Calculated properties

Formula, Symmetry, System, Theory, Remark, Result, observed
ScZn2, P6/mmm, -3% biaxial strain in the (0001) plane, DFT-r2SCAN, -, volume 16 Å³ per atom, -
rhombohedral Ge3 Pb2, R3m, using the Sn₂Ge₃ cell parameters, DFT-PBEsol, -, density of states within about 0.2 eV of the Fermi level 0.148 states/eV per atom, -
tetragonal Ca1 Cr1 Mn1 P2, I4̄m2, under biaxial strain of -1.5% in the (100) plane, PET-OMat-S (machine-learned potential), -, volume 15 Å³ per atom, -
cubic Cu1 In1 Mg1, F4̄3m, -, DFT (LDA), -, energy of formation -0.1 eV per atom, -
Ca2Au3Si, R-3m, -, HISS, -, lowest optical phonon at the zone centre (negative if imaginary) 30.37 cm⁻¹, -
hexagonal La1 Pt1 Sn1, P6̄m2, -, HSEsol, -, calculated band gap 0.0 eV, -
orthorhombic Al1 Si1 Sr1 Zn2, Imm2, -, optB86b-vdW, -, density of states within about 0.2 eV of the Fermi level 0.219 states/eV per atom, -
rhombohedral Ac1 K1 Se2, R3̄m, under biaxial strain of -2% in the (0001) plane, PET-MAD-S 1.6 (machine-learned potential), -, "energy relative to the unstrained cell 6.620 meV/atom; mean in-plane stress, positive in tension -1.592 GPa", -
monoclinic Ge1 S3 Se1 Zn2, Cm, -, GW (G0W0 from PBEsol), -, calculated smallest direct gap 3.333 eV, -
tetragonal Ag1 Zn2 Zr3, P4/mmm, -, DFT-PBEsol, -, energy of formation -0.2 eV per atom, -
trigonal La1 Pt2 Sr1 Zn2, P3̄m1, -, revTPSS, -, volume 22 Å³ per atom, -
3R-MoSe2, R3m, +1.5% uniaxial strain along [11-20], PET-OMAD-S+D3(BJ) (machine-learned potential), without LO-TO splitting, top optical phonon 352 cm⁻¹, "MoSe2 (2H, P63/mmc): highest zone-centre phonon = 353 cm⁻¹ (few layers, film, 2 layers, 300 K, confocal Raman)"
tetragonal ordered AlP₀.₄As₀.₆, I4̄m2, under biaxial strain of -1% in the (110) plane, DFT (LDA), -, volume 21 Å³ per atom, -
hexagonal Sc3 Sn1, P6₃/mmc, -, DFT-r2SCAN, -, lowest optical phonon at the zone centre (negative if imaginary) 106.9 cm⁻¹, -
Sn3Ge5, P-4m2, +1.5% biaxial strain in the (110) plane, GFN1-xTB (tight binding), -, "energy relative to the unstrained cell 3.104 meV/atom; mean in-plane stress, positive in tension 1.200 GPa", -
LiI2, P-1, -, DFT-PBEsol, -, density 4.023 g/cm³; mean distance to the nearest neighbour 2.736 Å; lattice constant a 4.533 Å; lattice constant b 4.540 Å; lattice constant c 12.08 Å; mean distance from the I site to its first shell of neighbours 3.076 Å, -
rhombohedral Ga1 N5 Sc3 Y1, R3m, -, DFT-r2SCAN, -, energy of formation -1.7 eV per atom, -
Mg3Ir2RhGa3, P-62m, -, DFT-r2SCAN, -, resistivity at 300 K 14 μΩ cm, -
Y4Ge2Br3Cl, Cm, -, DFT (LDA), doubtful: the gap is so narrow that the bands may be crossed or inverted, calculated smallest direct gap 0.066 eV, -
rhombohedral Al2 Ga2 In1 P5, R3m, -, PET-OMat-S (machine-learned potential), -, bulk modulus 74 GPa, -
AuBiOSe, Cmme, -, WC, -, density of states within about 0.2 eV of the Fermi level 0.034 states/eV per atom, -
La2GaNiB2N2, P-4m2, -, DFT-HSE06, -, volume 14 Å³ per atom, -
cubic Co1 Fe1 Rh1 Si1, F4̄3m, +2% uniaxial strain parallel to [001], rev-vdW-DF2, -, "density of states within about 0.2 eV of the Fermi level 1.311 states/eV per atom; mean Fermi velocity 2.101 10⁵ m/s; spin polarisation near the Fermi level -66.48 %; largest spin moment on one atom 2.773 μB; energy relative to the unstrained cell -3.324 meV/atom; uniaxial stress, positive in tension -3.401 GPa", -
orthorhombic C3 Mo1 Si2, Imm2, -, SCAN+rVV10, -, density of states within about 0.2 eV of the Fermi level 0.336 states/eV per atom, -